DFT results

In experiments on unstrained RbFeCl3 (P63/mmc), the ordered moment is 2 μB (for Fe, 1.6 K, neutron powder diffraction). r2SCAN predicts that RbFeCl3 (space group P63/mmc) (+2% biaxial strain in the (0001) plane, other dimensions held) has a maximum local spin moment of 3.549 μ_B, a strain energy per atom of 2.687 meV/atom and a ⟨σ_∥⟩ (tension positive) of 0.799 GPa.

PBEsol gives tetragonal Fe₂Co₃Pt₃ (space group P4̄m2, No. 115) (+1.6% biaxial strain in the (001) plane) a N(E) within ~0.2 eV of E_F of 0.827 states/eV per atom, a spin polarization near the Fermi level of -50.54 % and a maximum local spin moment of 3.052 μ_B.